DFT results

We ran rev-vdW-DF2 on rhombohedral Cr1 Cu1 I1 N1 (space group R3m) (remark: not the ground state) and found that its magnetic moment is 0.80 μ_B/atom.

We ran non-SCC DFTB (tight binding) on tetragonal silica (SiO2) (space group I41/amd) (at 9 GPa) and found that its ΔH relative to P3121 is 147.9 meV atom⁻¹.

We ran GFN1-xTB (tight binding) on Al3P2As (space group P3m1) (-0.5% uniaxial strain along [0001]) and found that its cell volume per atom is 21.4 Å³ per atom.

We ran PBEsol on orthorhombic Hf1 O3 S1 Zr1 (space group Pmm2) and found that its static εr is 23.6.

We ran PET-MAD-S 1.6 (machine-learned potential) on hexagonal-diamond germanium (space group P63/mmc) (+1.2% shear strain between [11-20] and [0001]) and found that its E_strained − E_unstrained is 0.348 meV atom⁻¹ and its shear stress σs is 0.385 GPa.

When rhombohedral Ag1 Na1 Nb1 O6 Ta1 (space group R3) is calculated with MACE-MPA-0 (machine-learned potential), the single-crystal elastic constant C44 is 16.58 GPa, the νH is 0.334, the longitudinal sound velocity vl (polycrystalline) is 4.387 km/s, the speed of sound (shear waves, polycrystal) is 2.191 km/s and the θD from elastic constants is 305.0 K.

When ilmenite-type magnesium titanate is calculated with rigid-ion Morse (force field), the softest optical mode frequency at q = 0 (negative if unstable) is 214.9 cm-1.

When hexagonal lithium peroxide (space group P63/mmc) (+1.5% biaxial strain in the (0001) plane, other dimensions held) is calculated with PBE0@PBE, the calculated energy gap is 5.23 eV. Experiment gives unstrained LiO (P63/mmc) an optical gap of 3.0 eV (powder, 295 K, UV/Vis diffuse reflectance).

When cubic double perovskite ScPb2SbO6 is calculated with SevenNet-0 (machine-learned potential), the softest optical mode frequency at q = 0 (negative if unstable) is -131.3 cm-1.

When rhombohedral Mg5 O7 Zn2 (space group R-3m) (+3% uniaxial strain along [11-20]) is calculated with PBEsol, the cell parameter along the c axis is 50.90 Å, the mass density is 4.496 g/cm3, the mean nearest-neighbour (NN) spacing is 2.086 Å, the shortest Mg nearest-neighbour distance is 2.080 Å, the maximum first-shell Mg–neighbour separation r_max is 2.144 Å and the mean ε_trans is -0.644 %.

We ran MACE-MPA-0 (machine-learned potential) on rhombohedral Br1 Mg2 P1 (space group R-3m) (remark: without LO-TO splitting) and found that its highest-frequency Γ mode without LO–TO splitting is 292 cm-1.

We ran r2SCAN+rVV10 on rhombohedral Bi1 Ge2 Sb1 Te5 (space group R3m) (remark: doubtful: the gap is so narrow that the bands may be inverted) and found that its average electron effective mass is 0.18 mₑ.

When monoclinic Ag1 Cr1 Ni1 O4 (space group P21/m) is calculated with PBE+U, the formation enthalpy is -1.24 eV/atom.

When rhombohedral ordered Mg0.5Zn0.5O (space group R-3m) is calculated with PBEsol, the relative energy E_rel (reference: Pc structure) is -0.98 meV atom⁻¹.

When tetragonal ordered GaTe0.6S0.4 (space group I4/mmm) (at 4 GPa) is calculated with PBE+D3(BJ), the cell volume per atom is 20.9 Å³ per atom.

When spinel zinc indate (space group Fd-3m) is calculated with HSE06@PBE, the calculated Eg^dir is 2.648 eV.